Simulation summary

tetragonal SrNi₂As₂ (No. 139) by rVV10 -> electronic density of states near the Fermi level (within about 0.2 eV) 0.641 states/eV per atom
monoclinic SnBiSbTe₄ (No. 12), freestanding sheet, 2 monolayers by rVV10 -> cleaving energy 0.42 J/m^2
alpha-SnO, neutral tin self-interstitial (Snᵢ), 32-atom host supercell by r2SCAN+D3(BJ) -> electronic density of states near the Fermi level (within about 0.4 eV) 0.158 states/eV per atom
monoclinic ordered Sn₀.₅Ge₁.₅SiN₄ (No. 6), aluminum at the germanium position (Al(Ge)) (site 2 of 3), sublattice concentration 1/6 by mBJ -> total magnetization of the cell 1 Bohr magnetons, highest spin magnetic moment among all atomic sites 0.226 Bohr magnetons
wurtzite CdO (No. 186), (112̄0) facet, 5.5 Å thick layer by PBEsol -> average distance from each atom to its closest neighbor 2.125 Å, film thickness measured between the outermost atomic centers 3.679 Å, minimum nearest-neighbour distance 2.097 Å
trigonal PdTe₂ (No. 164) by PBE -> lattice parameter a 4.103 Å, c 5.214 Å, mass per unit volume 7.901 g/cm³, average distance from each atom to its closest neighbor 2.738 Å, minimum nearest-neighbour distance 2.738 Å [experiment: a = 4.036, c = 5.128 Å (CdI2 type), density 8.29 g/cm³ (CdI2 type, polycrystal)]
TaV (Cmmm), (100) surface, 9.6 Å film by PBEsol -> electronic density of states near the Fermi level (within about 0.2 eV) 1.105 states/eV per atom
tetragonal ordered BeTe₀.₅Se₀.₅ (No. 115) by GLLB-SC -> conduction-band effective mass 0.34 m₀
zinc-blende GaP (F-43m), (110) surface, 5.8 Å film by HSE06@PBE -> electron affinity (EA) 4.72 eV [experiment: electron affinity 3.74 eV ((110) face, photoemission ionisation energy less the band gap)]
monoclinic BaSeS (No. 9), (010) facet, 4.8 Å thick layer by HSE06@PBE -> electron affinity (EA) 3.13 eV
Ag3Cd3Sn2 (Pmm2) by PBEsol -> E_f 0.02 eV per atom
rhombohedral ordered In₀.₅Al₀.₅P₀.₅As₀.₅ (No. 160), neutral arsenic on the indium site (As(In)), 28-atom host supercell by HSE06@PBE -> calculated largest eigenvalue gap in the neighborhood of the Fermi level 1.085 eV, calculated gap between the highest occupied and lowest unoccupied levels 1.085 eV
TaN (P-62m), (10-10) surface, 7.4 Å film by LDA -> surface energy per unit area 3.17 J/m^2
Th₂Ag, film with its surfaces parallel to the (101) planes, roughly 9 angstroms thick by LDA -> calculated electronic band gap 0.00 eV
hexagonal Ti₂Ga (No. 194) by r²SCAN -> electronic density of states near the Fermi level (within about 0.4 eV) 0.973 states/eV per atom
Y3AlN4 (R-3m), (11-20) surface, 8.3 Å film by PET-OMat-S+D3(BJ) (machine-learned potential) -> surface energy per unit area 2.30 J/m^2
3R-MoSe₂, neutral vacant selenium site (Va(Se)) (site 1 of 2), 36-site supercell, μ_Se at the Se-rich limit by LDA (remark: doubtful: it includes the strain energy of another functional's geometry) -> defect formation energy 3.33 eV
tetragonal MnNiAl₂ (No. 123), (110) facet, 9.9 Å thick layer by r²SCAN -> surface energy per unit area 1.76 J/m^2
rutile VO2 (P42/mnm), Zr substituting for V, 1 in 8 by PBE -> electronic density of states near the Fermi level (within about 0.4 eV) 0.458 states/eV per atom, spin polarization near the Fermi level 87.79 %, total magnetization of the cell 7 Bohr magnetons, highest spin magnetic moment among all atomic sites 0.906 Bohr magnetons
rhombohedral ordered Li₂S₀.₅Se₀.₅ (No. 166), (112̄0) facet, 6.2 Å thick layer by PBE+D4 -> ionization energy 5.30 eV
monoclinic ordered Hf₀.₅Ti₀.₅O₂ (No. 12), (100) facet, 10.0 Å thick layer by MACE-MPA-0 (machine-learned potential) -> surface energy per unit area 1.09 J/m^2
rhombohedral Zr₂CN (No. 166), (101̄0) facet, 4.7 Å thick layer by PBEsol -> surface energy per unit area 3.44 J/m^2
rhombohedral LaNi₂Si (No. 166) by rVV10 -> electronic density of states near the Fermi level (within about 0.2 eV) 0.704 states/eV per atom, average Fermi velocity 4.237 10⁵ m/s
corundum-type In₂O₃, (0001) facet, 7.2 Å thick layer by PBE -> calculated electronic band gap 1.74 eV [experiment: bulk In2O3 (corundum (α), R-3c): optical gap 3.7 eV]
NaCl-type SnSe, (001) facet, 8.9 Å thick layer by PBEsol -> surface energy per unit area 0.29 J/m^2
cubic NiPt₁₅ (No. 229) by TPSS -> electronic density of states near the Fermi level (within about 0.4 eV) 1.616 states/eV per atom
orthorhombic ordered TiW₀.₅Mo₀.₅Si₂ (No. 25), antimony at the silicon position (Sb(Si)) (next to 2 Mo, 6 Si, 3 Ti and 1 W), dopant: Sb, 6.25% by r²SCAN -> electronic density of states near the Fermi level (within about 0.4 eV) 0.455 states/eV per atom
tetragonal ordered In₀.₅Al₀.₅N (No. 122), (110) facet, 10.0 Å thick layer by PBEsol -> electron affinity (EA) 4.37 eV
hexagonal ZrN (No. 194) by PBEsol -> elastic stiffness constant C33 546.3 GPa, elastic stiffness constant C44 128.0 GPa
tetragonal In₂NAs (No. 115), silicon at the arsenic position (Si(As)), sublattice concentration 1/8 by PBE+D3(BJ) -> electronic density of states near the Fermi level (within about 0.4 eV) 0.235 states/eV per atom
tetragonal RhAuPb₄ (No. 97), (100) facet, 14.2 Å thick layer by LDA -> electronic density of states near the Fermi level (within about 0.2 eV) 0.508 states/eV per atom
θ-Al2O3 (C2/m) by rigid-ion Morse (force field) -> volume per atom 8.9 A^3/atom [experiment: volume 9.37 Å³/atom (diffraction)]